Simulation summary

1. KMnF4 in #2: r²SCAN+U+rVV10 atomic volume 13.4 A^3/atom [experiment: KMnF4 (P21/c): volume 14.23 Å³/atom (diffraction)]
2. Sn3S13 in P21/m: r²SCAN+rVV10 density ρ 3.24 g/cm^3, E_compound − E_competing phases 26 meV/atom, energy of cohesion 3.42 eV/atom
3. Lu2CuPS2 in C2: DFT (r2SCAN) atomic volume 20.3 A^3/atom
4. Pb2AlO2(AsO4) in #31: DFT (r2SCAN) net spin moment 0.00 Bohr magnetons per atom
5. TlCuMnS2 in Cccm, double counting: following, kelvin: 600: PBEsol+DMFT at 600 K DMFT magnetic-ion character of the band-edge states (lesser of the two edge values, 0 if there is no gap or a broad band defines it) 4 %
6. MgBr2·2H2O in #12: DFT-PBE atomic volume 16.1 A^3/atom
7. Zn3NiO4 in Pm-3m: DFT-PBE atomic volume 9.9 A^3/atom
8. BiScO3 in C2/c: DFT (r2SCAN) atomic volume 13.8 A^3/atom [experiment: BiScO3 (C2): volume 13.73 Å³/atom (diffraction)]
9. Ti2VC2 in #8: DFT (r2SCAN) density ρ 4.95 g/cm^3, energy of cohesion 6.66 eV/atom, DOS at the Fermi level 0.30 per eV per atom
10. RbK2As in #225: AFQMC on cohesion (against r²SCAN) AFQMC correction to E_coh 0.00 eV/atom
11. Ni3Se2S in P63/mmc: DFT (r2SCAN) net spin moment 0.00 Bohr magnetons per atom
12. Li7Rh in Pmna: DFT (r2SCAN) atomic volume 16.0 A^3/atom